Calculated properties

| crystal | space group | observed | functional | mean atomic volume [Å³/atom] |
|---|---|---|---|---|
| β-quartz GeO2 | - | GeO2 (P42/mnm): volume = 9.23 Å³/atom (diffraction) | PET-MAD-S 1.6 (machine-learned potential) | 16.4 |
| CdHgSeTe | P3m1 | - | DFT-PBE | 33.3 |